Computed values

Task: estimate the DFT-PBEsol result for BaSrHf₂O₆ in Fm3̄m.
Answer: G_Hill 108.5 GPa, Young's modulus E in the Hill approximation 269.9 GPa, second-order elastic constant C11 363.9 GPa, second-order elastic constant C12 81.20 GPa and second-order elastic constant C44 90.81 GPa

Q: What does DFT (r2SCAN) give for Si5GeN8 in Cc (-1.6% uniaxial strain along [100])?
A: The lattice parameter a is 7.681 Å, the lattice constant b is 13.62 Å, the c lattice constant is 5.694 Å, the ρ is 3.624 g/cc, the avg. NN distance rNN is 1.731 Å and the minimum first-shell coordination distance d_min of N is 1.716 Å.

Task: estimate the PBE+D3(BJ) result for 1T-niobium ditelluride in P3̄m1.
Answer: volume per atom 25.0 A^3/atom
Experiment gives NbTe2 (C2/m) a volume of 26.20 Å³/atom (diffraction).

Q: What does r²SCAN+rVV10 give for PbZnSSe in P3m1?
A: The calculated bandgap is 0.56 eV.